{"formula": "(110)-oriented Nb₅Mn₄Ru surface", "sg": "#123", "case": "film 4.3 angstroms in thickness", "xc": "HSE", "remark": "doubtful", "work function [eV]": 4.21}
{"formula": "Mo₄NiCuAl₁₀", "sg": "#47", "xc": "LDA", "DOS within ~0.4 eV of EF [states/eV per atom]": 0.473}
{"formula": "(100)-oriented Ca₂CrN₃ surface", "sg": "#2", "case": "film 4.7 angstroms in thickness", "xc": "revTPSS", "remark": "doubtful: it includes the strain energy of another functional's geometry", "γ_surf [J/m²]": 0.97}
{"formula": "Mg₄Si₃GeP₂As₆", "sg": "#1", "xc": "GGA-PBEsol", "directional harmonic mean hole mass ⟨1/mh*⟩⁻¹ [m0]": 0.241, "energy of mixing ΔE_mix (reference states: Mg₂Si₂PAs₃ and Mg₂Ge₂PAs₃, both in space group C2) [meV atom⁻¹]": 0.322}
{"formula": "(001)-oriented Sr₂PdO₃ surface", "sg": "#71", "case": "film 12.7 angstroms in thickness", "xc": "GGA-PBEsol", "γ_surf [J/m²]": 0.66}
{"formula": "Sr₂IrPtSi₂", "sg": "#115", "xc": "optPBE-vdW", "DOS within ~0.4 eV of EF [states/eV per atom]": 0.416}
{"formula": "In₂GaP₂As", "sg": "#6", "case": "neutral vacancy on the Ga sublattice (next to 1 As and 3 P), 24-site supercell, all Δμ = 0 relative to the elemental phases", "xc": "MS-PBEl", "remark": "doubtful: it includes the strain energy of another functional's geometry", "E_f [eV]": 3.96}
{"formula": "BaCaRu2O8", "sg": "P-1", "xc": "PBEsol+DMFT", "largest persistent d-electron local moment in the paramagnet [μB]": 1.291, "maximum instantaneous local moment of a d shell [μB]": 1.960}
{"formula": "CaLaCuSe₂Te", "sg": "#63", "case": "Zn replacing Cu, 1 in every 6 substituted", "xc": "r²SCAN", "substitutional energy [eV]": 0.56}
{"formula": "Cs2Ba2AsSb", "sg": "P4mm", "xc": "HSE", "calculated E_gap [eV]": 1.44}
{"formula": "(100)-oriented ordered Ga₀.₂Al₀.₈N surface", "sg": "#82", "case": "film 7.0 angstroms in thickness", "xc": "GGA-PBEsol", "ionization potential (IP) [eV]": 5.70}
{"formula": "(010)-oriented PdNiSn₄ surface", "sg": "#14", "case": "film 10.4 angstroms in thickness", "xc": "HSE", "calculated E_gap [eV]": 0.00}
{"formula": "(101)-oriented LiLuS₂ surface", "sg": "#141", "case": "film 9.5 angstroms in thickness", "xc": "HISS+SOC", "calculated E_gap [eV]": 4.01}
{"formula": "Sc₂Zr₂O₇", "sg": "#12", "xc": "GGA-PBEsol", "V/N [Å3/atom]": 14.5}
{"formula": "Ge₂TiSiO₈", "sg": "#47", "xc": "r²SCAN", "V/N [Å3/atom]": 9.3}
{"formula": "VSiGe", "sg": "P3212", "xc": "AM05", "remark": "doubtful: it includes the strain energy of another functional's geometry", "formation energy [eV/atom]": -0.43}
{"formula": "LuF₃ (lutetium(III) fluoride)", "sg": "#221", "case": "Ba replacing Lu, 1 in every 8 substituted", "xc": "GGA-PBEsol", "max. atomic spin moment ms [μB]": 0.096}
{"formula": "Ga₄Al₂PBi₄Sb", "sg": "#1", "xc": "r²SCAN", "mean interatomic distance between bismuth and its 4 nearest neighbouring atoms [Å]": 2.741}
{"formula": "MgScPt", "sg": "#62", "case": "neutral vacancy on the Pt sublattice, 24-atom supercell", "xc": "r2SCAN-L", "DOS within ~0.4 eV of EF [states/eV per atom]": 0.722}
{"formula": "(010)-oriented Pb₄SnSSe₄ surface", "sg": "#12", "case": "film 4.3 angstroms in thickness", "xc": "optB88-vdW", "ionization potential (IP) [eV]": 4.73}
{"formula": "Ca₆HfS₈", "sg": "#225", "case": "neutral vacancy on the S sublattice (6-fold site), 30-site supercell, all Δμ = 0 relative to the elemental phases", "xc": "r²SCAN", "E_f [eV]": 5.34}
{"formula": "ZrIrAs", "sg": "Imm2", "case": "(100) surface, 8.3 Å film", "xc": "vdW-DF-cx", "remark": "doubtful: it includes the strain energy of another functional's geometry", "γ_surf [J/m²]": 2.03}
{"formula": "AsS2", "sg": "P21", "case": "Ru substituting for S (site 8 of 8), 1 in 16", "xc": "HSE", "calculated width of the largest electronic gap close to EF [eV]": 0.354, "calculated electronic gap between occupied and empty levels [eV]": 0.312, "total spin magnetic moment of the cell [μB]": 1.992, "max. atomic spin moment ms [μB]": 0.790}
{"formula": "ScSb (scandium monoantimonide)", "sg": "#194", "xc": "r2SCAN+SOC", "remark": "doubtful: it includes the strain energy of another functional's geometry", "formation energy [eV/atom]": -1.14, "observed": "ScSb (Fm-3m): formation enthalpy = -224 kJ/mol (298 K, direct synthesis calorimetry)"}
{"formula": "CdNi₃O₄", "sg": "#223", "xc": "revTPSS", "DOS within ~0.4 eV of EF [states/eV per atom]": 0.368}
{"formula": "(100)-oriented TaNiGe surface", "sg": "#62", "case": "film 12.4 angstroms in thickness", "xc": "r2SCAN+rVV10", "calculated E_gap [eV]": 0.00}
{"formula": "Cs₂CaCl₂I₂", "sg": "#139", "xc": "AM05", "remark": "doubtful", "directional harmonic mean hole mass ⟨1/mh*⟩⁻¹ [m0]": 1.320}
{"formula": "YScN₂", "sg": "#164", "case": "neutral vacancy on the Y sublattice (site 1 of 2), 48-site supercell, all Δμ = 0 relative to the elemental phases", "xc": "r²SCAN", "E_f [eV]": 9.31}
{"formula": "(110)-oriented NbWMo₃ surface", "sg": "#107", "case": "film 4.5 angstroms in thickness", "xc": "GGA-PBEsol", "γ_surf [J/m²]": 3.04}
{"formula": "BaZrO₃ (barium zirconium oxide)", "sg": "#167", "case": "(101̄0)-oriented surface, film 3.4 angstroms in thickness", "xc": "r²SCAN", "calculated E_gap [eV]": 4.22, "observed": "bulk BaZrO3 (Pm-3m): band gap = 5.1 eV (powder, UV-vis diffuse reflectance)"}
{"formula": "NaGeP", "sg": "P63mc", "case": "(11-20) surface, 3.6 Å film", "xc": "HISS", "ionization potential (IP) [eV]": 4.19}
{"formula": "Li₂LaBiSe₄", "sg": "#10", "xc": "r²SCAN", "lattice parameter a [Å]": 7.006, "unit-cell parameter b [Å]": 4.216, "c-axis length [Å]": 7.275}